{"compound": "CdZn3Te4", "space_group": "P3m1", "method": "GGA-PBE", "hole effective mass (harmonic mean over directions) [m0]": 0.216}
{"compound": "LaBiAl₂O₆ (lanthanum bismuth aluminum oxide)", "space_group": "R32", "system": "+2% biaxial strain in the (0001) plane", "method": "GGA-PBEsol", "length of lattice vector a [Å]": 5.476, "lattice parameter c [Å]": 12.89, "density [g cm⁻³]": 7.409, "mean nearest-neighbor separation [Å]": 2.034, "shortest center-to-vertex distance in the O coordination polyhedron [Å]": 1.928, "longest O–neighbour distance in the first coordination sphere [Å]": 1.942}
{"compound": "intermetallic MnFeCoNi", "space_group": "Pmm2", "measured": "MnFeCoNi (fcc, Fm-3m): saturation moment per atom 0.19 μB (as-cast, not at 0 K)", "method": "r²SCAN", "magnetization M [Bohr magnetons per atom]": 2.08}
{"compound": "Ag2PbPBr", "space_group": "Cmmm", "method": "GGA-PBE", "near-Fermi-level density of states (DOS, window half-width ≈ 0.2 eV) [states/eV per atom]": 0.314}
{"compound": "HfWO4", "space_group": "I-4m2", "method": "CHGNet 0.3.0 (machine-learned potential)", "remark": "doubtful: it relaxed to a cell whose proportions differ from the given one's by over 8%", "c44 [GPa]": 26.76, "ν_VRH": 0.395, "aggregate compressional wave velocity V_P [km/s]": 4.604, "transverse acoustic velocity v_T in polycrystalline form [km/s]": 1.915, "θ_D from the mean sound velocity [K]": 267.2}
{"compound": "rock-salt NbC", "measured": "bulk modulus 300 GPa (room-temperature experiment of Brown et al. 1966)", "method": "LDA", "remark": "doubtful", "compression modulus [GPa]": 334}
{"compound": "MnO", "space_group": "R-3m", "system": "-2% biaxial strain in the (0001) plane", "method": "GGA-PBE", "strain energy per atom [meV per atom]": 7.354, "mean in-plane stress (negative in compression) [GPa]": -5.357}
{"compound": "TlGa₃AlAs₅ (thallium gallium aluminum arsenide)", "space_group": "R3m", "method": "PET-MAD-S 1.6+D3(BJ) (machine-learned potential)", "lowest zone-center optical phonon frequency (negative if imaginary) [cm^-1]": 29.48}
{"compound": "ScAlN2", "space_group": "P3m1", "system": "at 9 GPa", "method": "GW (G0W0 from PBE)", "calculated minimum direct band gap [eV]": 4.545}
{"compound": "Fe3CoMn3", "space_group": "Cm", "system": "-1% biaxial strain in the (100) plane", "method": "r²SCAN", "remark": "doubtful", "near-Fermi-level density of states (DOS, window half-width ≈ 0.2 eV) [states/eV per atom]": 1.438, "strain energy per atom [meV per atom]": 2.921, "mean in-plane stress (negative in compression) [GPa]": -4.746}
{"compound": "ScSbSeTe2", "system": "sheet, +2% biaxial strain in its plane", "method": "GGA-PBEsol", "average electron effective mass [m0]": 0.24}
{"compound": "RuNiGe2", "space_group": "P21/m", "method": "GGA-PBEsol", "shortest center-to-vertex distance in the Ni coordination polyhedron [Å]": 2.369, "longest Ni–neighbour distance in the first coordination sphere [Å]": 2.568}
{"compound": "ScInN₂ (scandium indium nitride)", "space_group": "R-3m", "system": "+2% biaxial strain in the (0001) plane, other dimensions held", "method": "HSE06", "calculated minimum direct band gap [eV]": 2.465}
{"compound": "Ta₃VS₁₀ (tantalum vanadium sulfide)", "space_group": "Pm", "method": "LAK", "hole effective mass (harmonic mean over directions) [m0]": 1.558}
{"compound": "InAlN₂ (indium aluminum nitride)", "space_group": "P3m1", "system": "+0.75% uniaxial strain along [0001]", "measured": "Al0.5In0.5N (alloy, wurtzite, P63mc): optical gap 2.56 eV (film, sputtered on sapphire, degenerate n-type 10^20-10^21 cm-3, Burstein-Moss shifted)", "method": "GW (G0W0 from PBE)", "calculated bandgap [eV]": 1.63}
{"compound": "MgAgPO₄", "space_group": "Cmcm", "method": "GGA-PBEsol", "remark": "doubtful", "hole effective mass (harmonic mean over directions) [m0]": 1.991}
{"compound": "MgCd2ZnTe4", "space_group": "Pm", "system": "at 1.5 GPa", "method": "GLLB-SC", "calculated minimum direct band gap [eV]": 1.916}
{"compound": "PtCoNi₂B₂ (platinum cobalt nickel boride)", "space_group": "Fmm2", "method": "rVV10", "magnetization M [Bohr magnetons per atom]": 0.16}
{"compound": "TaNb₃CN₃", "space_group": "Pmm2", "system": "+0.5% uniaxial strain along [001]", "method": "PET-OMAD-S (machine-learned potential)", "strain energy per atom [meV per atom]": 0.363, "σ (uniaxial, tension positive) [GPa]": 2.144}
{"compound": "t-ZrO₂", "measured": "Young's modulus 200 GPa (tetragonal (Y-TZP), ceramic, yttria-stabilised); ZrO2 (monoclinic, P21/c): shear modulus 97 GPa (polycrystal, extrapolated to zero porosity)", "method": "MACE-MPA-0+D3(BJ) (machine-learned potential)", "Hill shear modulus [GPa]": 52.20, "Young's modulus E in the Hill approximation [GPa]": 143.5, "c11 [GPa]": 328.4, "c12 [GPa]": 230.2, "c13 [GPa]": 78.29, "c33 [GPa]": 314.1}
{"compound": "intermetallic LuYCo₄", "space_group": "F-43m", "system": "-1% uniaxial strain along [110]", "method": "PET-OMat-S (machine-learned potential)", "V/N [Å3/atom]": 14.9}
{"compound": "Al₄TeSe₂S", "space_group": "P3", "system": "+2% biaxial strain in the (0001) plane", "method": "PET-OMat-S+D3(BJ) (machine-learned potential)", "V/N [Å3/atom]": 25.9}
{"compound": "Mg4GeSiO8", "space_group": "P3m1", "method": "HSE06@PBE", "calculated minimum direct band gap [eV]": 5.823}
{"compound": "BiSb₃Se₂Te₄", "space_group": "Cm", "system": "+0.75% uniaxial strain along [010]", "method": "PET-MAD-S 1.6+D3(BJ) (machine-learned potential)", "strain energy per atom [meV per atom]": 0.262, "σ (uniaxial, tension positive) [GPa]": 0.346}
{"compound": "ScCuOSe", "space_group": "Pmm2", "system": "on the lattice of ScCuOTe", "method": "GGA-PBE", "remark": "without LO-TO splitting", "highest Γ-point phonon frequency [cm^-1]": 318}
{"compound": "intermetallic MnCo₃", "space_group": "C2/m", "method": "PET-OMat-S (machine-learned potential)", "V/N [Å3/atom]": 10.9}
{"compound": "Mg₅CuO₆ (magnesium copper oxide)", "space_group": "Cmmm", "system": "at 5 GPa", "method": "r²SCAN", "length of lattice vector a [Å]": 4.165, "length of lattice vector b [Å]": 12.45, "lattice parameter c [Å]": 4.165, "density [g cm⁻³]": 4.324, "mean nearest-neighbor separation [Å]": 2.066, "mean bond length between the Cu site and its 6 nearest neighbours [Å]": 2.086}
{"compound": "BaSr₂Ru₃O₉ (barium strontium ruthenium oxide)", "space_group": "Cmmm", "system": "-4.5% biaxial strain in the (100) plane", "method": "GGA-PBE", "remark": "doubtful", "maximum site-projected spin moment [Bohr magnetons]": 0.749}
{"compound": "Au₂Cu₂InSb (gold copper indium antimonide)", "space_group": "I4mm", "method": "r²SCAN", "V/N [Å3/atom]": 18.2}
{"compound": "In₂PAs", "space_group": "P3m1", "system": "+1% biaxial strain in the (0001) plane", "method": "r²SCAN", "remark": "without LO-TO splitting", "highest Γ-point phonon frequency [cm^-1]": 324}
{"compound": "Ti", "space_group": "P6/mmm", "method": "GGA-PBE", "near-Fermi-level density of states (DOS, window half-width ≈ 0.2 eV) [states/eV per atom]": 0.941, "mean Fermi speed [10⁵ m/s]": 2.356}
{"compound": "GeBiSbTe₄", "space_group": "R3m", "system": "-1% biaxial strain in the (0001) plane", "method": "LDA", "remark": "doubtful", "near-Fermi-level density of states (DOS, window half-width ≈ 0.2 eV) [states/eV per atom]": 0.232}